First-principles data

Within r2SCAN, tetragonal CdZn2O3 [I-4m2, No. 119] (lattice fixed to that of MgZn2O3) is found to have a calculated min. direct gap of 0.617 eV. orthorhombic Zn7S3Se4 [Imm2, No. 44] (-1% isotropic strain within the (001) plane) was studied in r2SCAN, where its calculated min. direct gap equals 1.971 eV. Within rev-vdW-DF2, rhombohedral COTe [R3m, No. 160] is found to have a calculated min. direct gap of 2.806 eV. triclinic C16H24Cl2N2O4 [P-1, No. 2] was studied in vdW-DF-cx, where its calculated min. direct gap equals 1.598 eV. ScSiGeTaO8 [I-4m2] (+1.6% biaxial strain in the (001) plane) was studied in r2SCAN+rVV10, where its calculated min. direct gap equals 4.449 eV. Within DSH, C6H4Br2O2Te [Pc] (on the lattice of C6H4Br2O2Se) is found to have a calculated min. direct gap of 4.433 eV. rhombohedral Ga4BP5 [R3m, No. 160] (under 6 GPa) was studied in AK13, where its calculated min. direct gap equals 1.109 eV. VRuFeIn [F-43m] was studied in HSE06 (remark: doubtful), where its calculated min. direct gap equals 1.556 eV. trigonal Ga5AlAs4Sb2 [P3m1, No. 156] (-2.4% isotropic strain within the (0001) plane) was studied in r2SCAN (remark: doubtful: the gap is so narrow that the bands may be crossed or inverted), where its calculated min. direct gap equals 0.135 eV. orthorhombic InAlS2Se [Cmc21, No. 36] (+3% isotropic strain within the (010) plane) was studied in LDA, where its calculated min. direct gap equals 1.277 eV. orthorhombic SrBi2S4 [Cmcm, No. 63] was studied in B1WC, where its calculated min. direct gap equals 1.632 eV. Within PBEsol, hexagonal RbTe [P-62m, No. 189] (under 2 GPa) is found to have a calculated min. direct gap of 0.928 eV. rhombohedral K3TeO3F3 [R3, No. 146] was studied in HSE06, where its calculated min. direct gap equals 4.679 eV. Within HSE06+D3, rhombohedral CB4Cl6O [R3m, No. 160] is found to have a calculated min. direct gap of 5.480 eV and a directional harmonic mean hole mass ⟨1/mh*⟩⁻¹ of 4.351 mₑ. Within MS1, triclinic C6H12S2 [P-1, No. 2] (under 1 GPa) is found to have a calculated min. direct gap of 2.608 eV. MgCd3SeTe3 [P3m1] (-2.4% biaxial strain in the (0001) plane) was studied in LDA (VWN), where its calculated min. direct gap equals 0.307 eV. trigonal InGa7Te3Se5 [P3m1, No. 156] (+3% isotropic strain within the (0001) plane) was studied in GW (G0W0 from r2SCAN), where its calculated min. direct gap equals 0.779 eV. Zr3N4 [R-3m] was studied in PBEsol, where its calculated min. direct gap equals 1.024 eV. Experimentally, Zr3N4 (cubic Th3P4 type, I-43d) has a band gap of 1.6 eV (direct; spectroscopy combined with theory, soft X-ray spectroscopy). Within B1WC, monoclinic NaTlBr2Cl2 [Cm, No. 8] is found to have a calculated min. direct gap of 2.859 eV. cubic perovskite BaSnO3 was studied in WC, where its calculated min. direct gap equals 1.034 eV. As measured, BaSnO3 (Pm-3m) has a smallest direct gap of 3.57 eV (cubic perovskite, single crystal, 300 K, STEM-EELS). Within MGGAC, Ba3PbO4 [Cmmm] is found to have a calculated min. direct gap of 2.710 eV. Within HSE06, trigonal Cs2YScSe4 [P-3m1, No. 164] ((11-20) plane strained biaxially by +3.6%, remaining dimensions unchanged) is found to have a calculated min. direct gap of 2.919 eV, a strain energy Es of 21.15 meV/atom and a half-trace of the in-plane stress tensor (compression negative) of 2.851 GPa. Hf2Zr2S7Se [P3m1] (+1% uniaxial strain along [0001]) was studied in rev-vdW-DF2, where its calculated min. direct gap equals 0.968 eV. triclinic C18H12F4 [P-1, No. 2] (uniaxial [010] strain of +1%) was studied in Hartree-Fock, where its calculated min. direct gap equals 7.762 eV.